Calculated properties

TiTeSe2 (Pm), uniaxially strained by +3.6% along [100] by rev-vdW-DF2 -> computed band gap 0.00 eV
KNaSe (P4/nmm) by DFT (r2SCAN) -> electron effective mass m* 0.27 m₀
LuAg7O12 (Im-3) by DFT (r2SCAN) -> cell volume per atom 11.9 Å³/atom
MgMnPt2N (P4/mmm) by MACE-MPA-0 (machine-learned potential) (remark: not the ground state) -> lowest optical phonon frequency at Γ (imaginary shown as negative) -54.35 cm⁻¹
Ag2CdBr2I2 (P1) by DFT (r2SCAN) -> hole effective mass (harmonic mean over directions) 0.755 m₀, modulus of rigidity (Hill average) 4.34 GPa, Hill-averaged Young's modulus 11.80 GPa, Poisson's ratio ν_H in the Hill approximation 0.360, longitudinal wave velocity of the polycrystalline aggregate 1.991 km/s
V8CrTa (C2/m) by hybrid DFT (HSE06) -> average DOS within approximately ±0.2 eV of the Fermi level 0.903 states/eV per atom
Zr6MoWN12 (Cm) by DFT (r2SCAN) -> lattice parameter a 10.93 Å, b-axis lattice constant 8.589 Å, unit-cell edge length c 5.320 Å, calculated density 6.620 g/cm³, mean NN distance 1.984 Å, ∠(a, c) of the conventional cell 90.11 °
MgSc2Fe (P4/mmm), +2% (001) biaxial strain by DFT (PBEsol) -> cell volume per atom 19.1 Å³/atom
Pd3Cu2In2 (C2/m) by PET-OMat-S (machine-learned potential) -> lowest optical phonon frequency at Γ (imaginary shown as negative) 77.08 cm⁻¹
PbAl2S4 (I422) by hybrid DFT (HSE06) -> calculated density 3.979 g/cm³, mean NN distance 2.384 Å, lattice parameter a 7.427 Å, unit-cell edge length c 5.893 Å, average distance from the Pb site to its 8 nearest neighbors 3.147 Å [experimental value: PbAl2S4 (tetragonal): density = 4.08 g/cm³ (X-ray density)]
TaTi2C2 (P63/mmc) by rSCAN -> average DOS within approximately ±0.2 eV of the Fermi level 0.612 states/eV per atom
MgGa2Te4 (Aem2) by DFT (PBEsol) (remark: doubtful) -> hole effective mass (harmonic mean over directions) 0.252 m₀
Fe6InGe (P4/mmm) by PBEsol+DMFT -> max. long-lived d moment (PM state) 2.094 μB, largest instantaneous d-electron local moment 2.478 μB
Sr2NbIrO6 (Fm-3m) by DFT (PBEsol) -> cell volume per atom 12.5 Å³/atom
SiTe2 (P63/mmc) by rVV10 -> cell volume per atom 28.0 Å³/atom
LaAu2Hg2 (I4/mmm) by MS2 -> cell volume per atom 23.2 Å³/atom
BaSbO3 (C2/m) by MACE-MPA-0 (machine-learned potential) -> ΔE_f -2.17 eV atom⁻¹
Pt2In (P63/mmc), -1% (0001) biaxial strain by hybrid DFT (HSE06) -> computed band gap 0.00 eV
CsRbCa2P2 (P4mm) by PET-OMat-S (machine-learned potential) (remark: without LO-TO splitting) -> highest Γ-point phonon frequency 234 cm⁻¹
ZrRuFeAl (F-43m) by r2SCAN+SOC -> magnetization M 0.22 μB per atom
Ba2UZnO6 (Fm-3m) by DFT (r2SCAN) -> cell volume per atom 14.8 Å³/atom
CdZrN2 (P3m1), on the lattice of ZnZrN2 by hybrid DFT (HSE06) -> electron effective mass m* 0.43 m₀
Ta4AuHgC2 (P-6m2) by LAK -> computed band gap 0.00 eV
higher manganese silicide Mn4Si7, uniaxially strained by +0.8% along [001] by AM05 (remark: doubtful) -> electron effective mass m* 4.98 m₀
Sn2SSe3 (C2/m), C2/m chemical order, 46% hetero-pairs by r2SCAN+D3(BJ) -> ΔE_f -0.36 eV atom⁻¹
Li4HgP2 (R-3m) by DFT (PBEsol) -> ΔE_f -0.53 eV atom⁻¹
Cu2InSn (Pmmn), started as P21/m by DFT (r2SCAN) -> cell volume per atom 18.5 Å³/atom
Mg3Nb6O11 (P-3m1), -1.5% biaxial strain in the (0001) plane by MACE-MPA-0 (machine-learned potential) -> cell volume per atom 12.1 Å³/atom [experimental value: unstrained Mg3Nb6O11 (P-3m1): volume = 11.80 Å³/atom (diffraction)]
KCd2Hg2As3 (R-3m) by DFT (PBEsol) -> average DOS within approximately ±0.2 eV of the Fermi level 0.061 states/eV per atom
AuIF6 (Immm) by DFT (PBEsol) -> hole effective mass (harmonic mean over directions) 0.478 m₀
Rb2KIn3Sb2 (R-3m) by DFT (r2SCAN) -> ΔE_f -0.24 eV atom⁻¹
LiLuNiPb (F-43m) by hybrid DFT (HSE06) -> lattice parameter a 6.526 Å, calculated density 10.70 g/cm³, mean NN distance 2.826 Å, shortest Li nearest-neighbour distance 2.826 Å, maximum distance from Li to its first-shell neighbors 2.826 Å